Simulation summary

| Formula | Symmetry | System | Functional | Remark | Result | observed |
|---|---|---|---|---|---|---|
| monoclinic Sn2InCuAg4 | Pm | - | PET-OMat-S (machine-learned potential) | - | ΔH_f 0.02 eV atom⁻¹ | - |
| monoclinic Al3YO6 | C2/m | -1.2% (001) biaxial strain | DFT-r2SCAN | doubtful | harmonic mean of the directional hole effective masses 1.639 m_0 | - |
| rhombohedral Al2BiLaO6 | R32 | - | AM05 | - | harmonic mean of the directional hole effective masses 1.851 m_0 | - |
| tetragonal LaSi2TaO8 | I-4m2 | - | DFT-PBE | doubtful | harmonic mean of the directional hole effective masses 1.413 m_0 | - |
| tetragonal TiBaO3 | P4mm | uniaxial strain ∥ [001]: -0.8% | DFT-PBE | without LO-TO splitting | ω_max(Γ) 562 1/cm | unstrained TiBaO3 (P4mm): highest zone-centre phonon = 519 cm⁻¹ (polycrystal, Raman) |
| In | Fm-3m | - | DFT-PBEsol | - | mean atomic volume 25.5 Å3/atom | In (I4/mmm): volume = 26.02 Å³/atom (diffraction) |
| cubic SnSrO3 | - | external pressure of 2.5 GPa | PBE0 | - | computed band gap 4.11 eV | SnSrO3 (perovskite, Pnma) at ambient pressure: optical gap = 4.06 eV |
| orthorhombic GaSbTe3 | Immm | - | SevenNet-l3i5 (machine-learned potential) | without LO-TO splitting | ω_max(Γ) 127 1/cm | - |
| tetragonal MoYSi | P4/nmm | - | DFT-PBEsol | without LO-TO splitting | ω_max(Γ) 348 1/cm | - |
| kochkarite (PbBi4Te7) | P-3m1 | +1.6% uniaxial strain along [11-20] | PBE+D3(BJ) | - | cell length a 4.420 Å; lattice parameter c 23.72 Å; density 7.935 g cm⁻³; average nearest-neighbor distance ⟨d_NN⟩ 3.121 Å; minimum first-shell coordination distance d_min of Pb 3.211 Å; first-shell Pb bond distance (max.) 3.218 Å | unstrained PbBi4Te7 (kochkarite, P-3m1): density = 7.94 g/cm³ (measured specific gravity, natural mineral); unstrained PbBi4Te7 (kochkarite, P-3m1): a = 4.426, c = 23.892 Å |
| rhombohedral CsKH6SnO6 | R3 | +1% (0001) biaxial strain | DFT-PBE | doubtful | harmonic mean of the directional hole effective masses 3.501 m_0 | - |
| SnO | - | sheet | LDA+U | - | ionisation energy 5.59 eV | - |